DFT (r2SCAN) run on Zn2AsI (space group P-6m2, No. 187), pressure: 0.5 GPa finished: theoretical bandgap energy = 0.00 eV
GW (G₀W₀@LDA) run on 1T-hafnium diselenide finished: theoretical bandgap energy = 0.77 eV [experiment: band gap 1.13 eV (1T octahedral layered)]
PBE0 run on 2H-tungsten diselenide, +3% [11-20] uniaxial strain, lateral dimensions fixed finished: theoretical bandgap energy = 2.02 eV [experiment: unstrained WSe2 (P63/mmc): band gap 1.2 eV (indirect)]
AM05 run on Au4InAg (space group R3), -1% biaxial strain in the (0001) plane finished: theoretical bandgap energy = 0.00 eV
revTPSS run on GaAlNAs (space group P-6m2), on the lattice of GaAlNP finished: theoretical bandgap energy = 0.00 eV
rev-vdW-DF2 run on Si2C3 (space group R3m, No. 160), pressure: 3 GPa finished: theoretical bandgap energy = 0.00 eV
GW (G₀W₀@PBE) run on tetragonal barium titanate, (100) biaxial strain, ε = -0.75% finished: theoretical bandgap energy = 3.30 eV [experiment: unstrained BaTiO3 (tetragonal, P4mm): band gap 3.3 eV]
GW (G₀W₀@PBE) run on cubic potassium antimonide (space group Fm-3m, No. 225) finished: theoretical bandgap energy = 1.59 eV [experiment: band gap 1.4 eV (cubic, p-type photocathode)]
DFT-PBE run on Zr2HfSiO8 (space group Cmmm, No. 65), in the unit cell of Zr2TiSiO8 finished: theoretical bandgap energy = 2.61 eV
rSCAN run on ReFePtNi (space group Pmmm, No. 47) (remark: not the ground state) finished: theoretical bandgap energy = 0.00 eV
LDA+U run on ordered PbTi0.5Hf0.5O3 (space group P4/mmm, No. 123) finished: theoretical bandgap energy = 1.97 eV
SCAN run on ordered TlGaSe0.5Te1.5 (space group Cmcm, No. 63) finished: theoretical bandgap energy = 0.79 eV